- zincblende InSb [F-43m]: r²SCAN+rVV10 (remark: from a repeat of the vibrations alone) transverse optical phonon frequency at the Γ point 178 cm⁻¹ [experiment: zone-centre TO phonon 185 cm⁻¹ (cubic)]
- orthorhombic BaI2 [Pnma]: PET-OMATPES (a learned potential that was trained on r²SCAN), at its own relaxed structure and not DFT's V/N 43.1 Å³ per atom [experiment: volume 42.18 Å³/atom (diffraction)]
- CsMnBr₃ [P6₃/mmc]: SCAN lattice parameter along the a axis 7.642 Å, lattice constant c 6.438 Å [experiment: a = 7.609 Å (CsNiCl3 type)]
- Nb₂CAs MAX phase: HSE06 (remark: without LO-TO splitting) top zone-centre optical mode 630 cm⁻¹
- delafossite CuCrO₂: r²SCANh B_0 178 GPa [experiment: bulk modulus 156.7 GPa (powder, high-pressure X-ray diffraction)]
- zincblende GaP [F-43m]: r²SCAN elastic stiffness c44 73.3 GPa, elastic stiffness c66 73.3 GPa [experiment: C44 70.3 GPa (quoted from Yogurtcu et al. 1981)]
- iodargyrite (AgI): PBE0 B_0 26 GPa [experiment: bulk modulus 24 GPa (295 K)]
- Ca5(BO3)3F [Cm]: SCAN V/N 12.5 Å³ per atom [experiment: volume 12.59 Å³/atom (diffraction)]
- chalcopyrite CdGeAs₂: BLYP B_0 43 GPa [experiment: bulk modulus 69.7 GPa]
- monoclinic KClO₃: rev-vdW-DF2 lattice parameter along the a axis 4.653 Å, unit-cell edge length b 5.585 Å, lattice constant c 6.946 Å, lattice angle β 108.51 ° [experiment: a = 4.657, b = 5.591, c = 7.099 Å (single crystal, single-crystal X-ray diffraction, on the paper's own axes)]
- PbO-type FeTe: PBE+U V/N 32.9 Å³ per atom [experiment: FeTe (P63/mmc): volume 17.67 Å³/atom (diffraction)]
- rocksalt CsF: RPBE high-frequency dielectric constant ε_∞ 2.15 [experiment: electronic permittivity 2.16]
- zincblende ZnTe: r²SCAN modulus of elasticity in shear (isotropic) 25.3 GPa, effective isotropic Young modulus Y 64.9 GPa, isotropic transverse contraction ratio 0.283, elastic stiffness c11 71.9 GPa, elastic stiffness c12 38.9 GPa, elastic stiffness c13 38.9 GPa [experiment: shear modulus 23.4 GPa, Young's modulus 60 GPa (polycrystal, 298 K), Poisson's ratio 0.31, C11 71.3 GPa (300 K), C12 40.7 GPa (300 K)]
- cubic Laves phase YAl₂: r²SCANh elastic stiffness c33 194 GPa, elastic stiffness c44 65.3 GPa, elastic stiffness c66 65.3 GPa
- SmScO₃ [Pnma]: HSEsol V/N 12.3 Å³ per atom [experiment: volume 12.70 Å³/atom (diffraction)]
- CsCl-type CsBr: revPBE transverse optical phonon frequency at the Γ point 39.1 cm⁻¹ [experiment: zone-centre TO phonon 73 cm⁻¹ (CsCl type, infrared reflectivity oscillator fit)]
- Pb₂NbO₂(SeO₃)₂Cl [P2₁]: PBEsol lattice parameter along the a axis 8.570 Å, unit-cell edge length b 5.407 Å, lattice constant c 10.715 Å, lattice angle β 111.90 °
- fluorapatite (Ca₅(PO₄)₃F): r²SCAN E_f -3.26 eV per atom [experiment: formation enthalpy -6888 kJ/mol (hexagonal)]
- ScAlO3 perovskite [Pnma]: r²SCAN+rVV10 E_f -3.64 eV per atom
- Bi2MoO6 [P21/c]: r²SCAN0 lattice parameter along the a axis 17.235 Å, unit-cell edge length b 22.479 Å, lattice constant c 5.599 Å, lattice angle β 90.67 °
- Cr2O3 [R-3c]: PBEsol, at 300 K with vibrations, on the crystal relaxed again in that V/N 9.4 Å³ per atom [experiment: volume 9.64 Å³/atom (diffraction)]
- Sr2ZnSn2OS6 [P-421m]: vdW-DF-cx E_f -1.27 eV per atom
- TlPbI₃ [Cmcm], structure relaxed with r2SCAN+rVV10: QSGW computed bandgap 3.87 eV [experiment: band gap 2.3 eV]
- orthorhombic LaInO3 [Pnma], on the r2SCAN structure: G0W0 and the Bethe-Salpeter equation, for the lowest exciton, which may be dark or indirect computed opt. band gap 4.44 eV
- strontianite (SrCO₃) [Pnma]: rVV10 B_0 65 GPa [experiment: bulk modulus 59 GPa (strontianite (aragonite type), single crystal, 298 K, adiabatic, from single-crystal stiffnesses, Brillouin spectroscopy)]
- Heusler Ru₂TiSn [Fm-3m]: BLYP lattice parameter along the a axis 6.385 Å
- chalcopyrite CuGaS₂: r²SCAN+D4, under hydrostatic pressure B_0 89 GPa [experiment: bulk modulus 96 GPa (chalcopyrite)]
- CsBi₄Te₆ [C2/m]: rev-vdW-DF2 lattice parameter along the a axis 52.130 Å, unit-cell edge length b 4.422 Å, lattice constant c 14.490 Å, lattice angle β 101.43 ° [experiment: a = 51.92, b = 4.402, c = 14.512 Å (single crystal, 293 K, single-crystal X-ray diffraction, on the paper's own axes)]
- zincblende BeS [F-43m]: B3LYP computed minimum vertical gap between the valence and conduction bands 7.24 eV
- antifluorite Li₂Se: r²SCAN lattice parameter along the a axis 5.985 Å [experiment: a = 6.002 Å (antifluorite)]
- EuF2 [Fm-3m]: BLYP lattice parameter along the a axis 5.938 Å [experiment: a = 5.85 Å (cubic)]
- VOCl [Pmmn]: HSE06+D3 spin moment of vanadium 1.50 Bohr magnetons [experiment: ordered moment 1.48 μB (orthorhombic, for V, 4 K)]